DFT results

crystal, symmetry, system, method, mean atomic volume [Å³ per atom], expt.
LaAgTiO4, P4/nmm, at 9 GPa, PBEsol, 12.2, LaAgTiO4 (P4/nmm) at ambient pressure: volume 13.31 Å³/atom (diffraction)
tetrafluorobenzene (C6H2F4), P21/c, 4 GPa, HSE06+D3(BJ), 9.4, "C6H2F4 (P21/c) at ambient pressure: volume 11.81 Å³/atom (173 K, diffraction)"
MoCu3, Pmmn, -, r2SCAN, 12.6, -
CdCoF5, Immm, ↑↓↑↓ spin stacking of (110) planes, PBEsol, 14.2, -
KRbU2O6, Fm-3m, -, LDA+U, 15.7, -
CuAgC8P6, Cm, -, r²SCAN+D3(BJ), 18.8, -
Y6In3O2, I4/mmm, +2.4% biaxial strain in the (001) plane, HSE06, 25.3, -
PtAg3, Pm-3m, -, r2SCAN, 16.7, -